First-principles data

When Zn3Si2GeP6 (space group C2, #5) is calculated with hybrid DFT (HSE06), the maximum zone-centre phonon frequency ω_max of the modelled cell is 502.1 cm-1 and the formation energy referenced to the P-4m2 phases of ZnGeP2 and ZnSiP2 is -0.616 meV atom⁻¹.
We ran rev-vdW-DF2 on Sr2LiSi (space group Amm2) and found that its formation enthalpy is -0.19 eV/atom.
When h-scandium(III) nitride is calculated with DFT-PBEsol (remark: doubtful), the static dielectric constant ε0 is 33.0. Experiment gives ScN (Fm-3m) a static permittivity of 29.5 (film, spectroscopic ellipsometry).
We ran hybrid DFT (HSE06) on CdBa2H6 (space group Fm-3m, #225) and found that its theoretical VBM–CBM gap is 2.56 eV.
When TaCu3Se3Te (space group R3m, #160) is calculated with DFT-PBEsol, the K0 is 40 GPa.
We ran HSEsol on Ga6InAs5Sb2 (space group Imm2, #44) (+1% biaxial strain in the (001) plane) and found that its theoretical VBM–CBM gap is 0.55 eV.
When La2AsO2 (space group I4/mmm, #139) is calculated with DFT (r2SCAN), the K0 is 69 GPa.
We ran PET-MAD-S 1.6 (machine-learned potential) on La4Pd2Zn2BC (space group I4/mmm) (-2.4% uniaxial strain along [100]) (remark: without LO-TO splitting) and found that its highest phonon wavenumber at q = 0 (without LO–TO splitting) is 755 cm-1.
When Al3GaPAs3 (space group Pm, #6) is calculated with DD-RSH-CAM, the theoretical VBM–CBM gap is 1.99 eV.
We ran PET-OMAD-S (machine-learned potential) on ordered In2.5Ga0.5S4 (space group I-4, #82) (+1% uniaxial strain along [110]) and found that its cell volume per atom is 23.2 Å3/atom.
When Cu3Au-type Ir3Hf (+2.25% shear strain between [001] and [110]) is calculated with PET-OMat-S (machine-learned potential) (remark: without LO-TO splitting), the highest phonon wavenumber at q = 0 (without LO–TO splitting) is 174 cm-1.
When CdZnBe2Se4 (space group Pm, #6) is calculated with DFT (r2SCAN), the static dielectric constant ε0 is 9.1.
We ran HSE12s on Hg4S3Te (space group Cm) and found that its theoretical VBM–CBM gap is 0.00 eV.
We ran DFT (r2SCAN) on Ca2Sr3BaS6 (space group Cm, #8) and found that its mh* (harmonic average over directions) is 0.567 m₀, its maximum zone-centre phonon frequency ω_max of the modelled cell is 289.1 cm-1 and its formation energy referenced to the P-3m1 phases of Ba2CaS3 and Sr2CaS3 is 8.021 meV atom⁻¹.
When CuPN2 (space group I-42d, #122) (-1.2% uniaxial strain along [001]) is calculated with HISS, the theoretical smallest valence-to-conduction band gap at the same k-point is 4.389 eV.
When WTiSc (space group Imma, #74) is calculated with hybrid DFT (HSE06) (remark: doubtful: it includes the strain energy of another functional's geometry), the formation enthalpy is 0.22 eV/atom.
When Ni5Mo (space group Cmmm, #65) is calculated with hybrid DFT (HSE06) (remark: without LO-TO splitting), the highest phonon wavenumber at q = 0 (without LO–TO splitting) is 275 cm-1.
When TlYSe2 (space group P63/mmc, #194) (+1% biaxial strain in the (0001) plane) is calculated with DFT (r2SCAN), the lattice strain perpendicular to the (0001) planes is -0.706 %.
We ran r²SCAN+SOC on SnRaCl3F3 (space group P1, #1) and found that its cell volume per atom is 24.5 Å3/atom.
When TaLi7O6 (space group R3, #146) is calculated with SCAN+rVV10, the theoretical VBM–CBM gap is 4.94 eV.
When GaIn2P2Sb (space group I-4m2, #119) is calculated with PET-OMat-S (machine-learned potential), the min. optical phonon freq. at Γ (imag. as negative) is 44.19 cm-1, the directionally averaged lattice thermal conductivity κL at 300 K is 8.641 W/(m·K), the κL perpendicular to c at 300 K is 10.23 W/(m·K) and the orientation-averaged phonon thermal conductivity at 300 K for isotopically pure material is 8.715 W/(m·K).
We ran DFT-PBEsol on InCu5 (space group C2/m, #12) (remark: without LO-TO splitting) and found that its highest phonon wavenumber at q = 0 (without LO–TO splitting) is 237 cm-1.
We ran PET-MAD-S 1.6+D3(BJ) (machine-learned potential) on rubidium hexafluorotantalate(V) (space group Fm-3m, #225) (+1% uniaxial strain along [111]) and found that its cell volume per atom is 25.9 Å3/atom.
We ran hybrid DFT (HSE06) on C40 vanadium disilicide (+2.4% uniaxial strain along [11-20]) and found that its cell volume per atom is 12.6 Å3/atom. In the lab, unstrained VSi2 (P6422) shows a volume of 12.82 Å³/atom (diffraction).